Calculated properties

TaGe2 (Pnma) (+1.5% [100] uniaxial strain) was studied in PET-OMAD-S (machine-learned potential), where its energy relative to the unstrained cell equals 2.248 meV/atom and its uniaxial stress, positive in tension equals 2.887 GPa.
Within r²SCAN+SOC, TiMnPdCd (Pmmm) (+1.5% (010) biaxial strain) (remark: doubtful) is found to have a net moment of 0.40 μB/atom.
Within TPSSh, beta-Li3PO4 (Pmn21) (-2% uniaxial strain along [100]) is found to have a calculated smallest direct gap of 7.422 eV. When unstrained Li3PO4 (Pnma) is measured, the optical gap is 8.16 eV (single crystal, 293 K, optical absorption edge at K = 100 cm-1).
Within PBEsol, ScMn2Ga5 (I4/mmm) ((100)-layered antiferromagnetic order) is found to have a volume of 14.9 Å³/atom.